Calculated properties

| Formula | Space group | Case | expt. | Method | Calculated VBM–CBM gap [eV] |
|---|---|---|---|---|---|
| ordered OsTe1.5Se0.5 | P21 | - | - | r2SCANh | 0.60 |
| BaCN2 | R-3m | - | - | HSE06 | 2.73 |
| B2BeC36Si34 | Cm | - | - | r2SCAN | 2.25 |
| HgPt35S36 | Pmmm | - | - | r2SCANh | 1.28 |
| wurtzite BP | P63mc | - | BP (F-43m): band gap = 2.2 eV (powder, optical spectroscopy) | HSE06 | 1.70 |
| AsN3Th3 | R-3 | - | - | HSE06 | 1.00 |
| B4N2O3 | Cmcm | start: r²SCAN | - | GW (G0W0@r2SCAN) | 7.78 |
| BiCuF8 | P21/c | - | - | HSE06+D3 | 3.54 |
| LaNaO6Ti2 | R32 | - | - | G0W0 with spin-orbit coupling | 3.80 |
| Ba2O4Ti | I4/mmm | - | - | HSE06 | 3.32 |
| BiI30IrSb4Sc4 | P1 | - | - | r2SCAN+D3 | 2.10 |
| GaTe3W | P3 | - | - | HSE06 | 1.30 |